DFT results

formula & space group & system & expt. & method & remark & result \\
\hline
tetragonal TiWCo$_{3}$Al$_{3}$ & P-4m2 & Cr incorporated on the W sublattice (Cr$_{W}$), 1 out of 4 & - & DFT (r2SCAN) & - & near-Fermi-level density of states (DOS, window half-width ≈ 0.4 eV) 0.599 states/eV per atom; spin polarisation in the vicinity of the Fermi level -22.32 %; net spin magnetization integrated over the cell 24.73 μB; maximum spin magnetic moment on a single atom 2.806 μB \\
hexagonal WSe$_{2}$ & P-6m2 & Mo incorporated on the W sublattice (Mo$_{W}$) (site 1 of 3), 1 out of 12 & WSe2 (P-6m2): optical gap = 1.67 eV (film, 1 layer, photoluminescence) & hybrid DFT (HSE06) & - & calculated widest band gap in the vicinity of the Fermi level 1.573 eV; calculated HOMO-LUMO energy gap ΔE$_{HL}$ 1.573 eV \\
AuNiBi & F-43m & Al substituting for Ni, 1 in 8 & - & BLYP & doubtful & near-Fermi-level density of states (DOS, window half-width ≈ 0.4 eV) 0.521 states/eV per atom \\
tetragonal ScZrRuIn(110) surface & P4mm & 9.1-Å-thick slab & - & DFT (r2SCAN) & - & average nearest-neighbor distance ⟨d$_{NN}$⟩ 2.786 Å; z$_{max}$ − z$_{min}$ of the slab's atomic positions 7.184 Å; shortest interatomic distance 2.620 Å \\
tetragonal AgIn$_{5}$Te$_{8}$ & P-42m & Se incorporated on the Te sublattice (Se$_{Te}$) (next to 1 Ag and 2 In), 1 out of 16 & - & PET-MAD-S 1.6+D3(BJ) (machine-learned potential) & - & substitution energy -0.28 eV \\
Nb2MoSi2 & P4/mbm & neutral C interstitial, 30-atom cell, from the pure elements & - & hybrid DFT (HSE06) & doubtful: it includes the strain energy of another functional's geometry & ΔE$_{f}$ 0.88 eV \\
monoclinic Sr$_{2}$AgAuO$_{4}$ & C2/m & - & - & DD-r²SCANH & - & calculated widest band gap in the vicinity of the Fermi level 2.959 eV; calculated HOMO-LUMO energy gap ΔE$_{HL}$ 2.959 eV \\
tetragonal Ti$_{4}$Co & I4/m & - & - & BLYP & - & near-Fermi-level density of states (DOS, window half-width ≈ 0.2 eV) 1.346 states/eV per atom \\
delafossite AgInO2 & R-3m & - & band gap = 1.9 eV (α, delafossite) & DFT-LDA & - & calculated widest band gap in the vicinity of the Fermi level 0.375 eV; calculated HOMO-LUMO energy gap ΔE$_{HL}$ 0.375 eV \\
hexagonal CaLaPd$_{4}$Ga$_{2}$ & P-6m2 & - & - & hybrid DFT (HSE06) & doubtful: it includes the strain energy of another functional's geometry & enthalpy of formation -0.93 eV atom⁻¹ \\
hexagonal CaZr$_{3}$N$_{4}$ & P6$_{3}$/mmc & Hf incorporated on the Zr sublattice (Hf$_{Zr}$) (site 2 of 2), 1 out of 18 & - & DFT (r2SCAN) & - & near-Fermi-level density of states (DOS, window half-width ≈ 0.4 eV) 0.242 states/eV per atom \\
orthorhombic Ta$_{5}$Pt & Cmmm & - & - & BEEF-vdW & doubtful: it includes the strain energy of another functional's geometry & enthalpy of formation -0.21 eV atom⁻¹ \\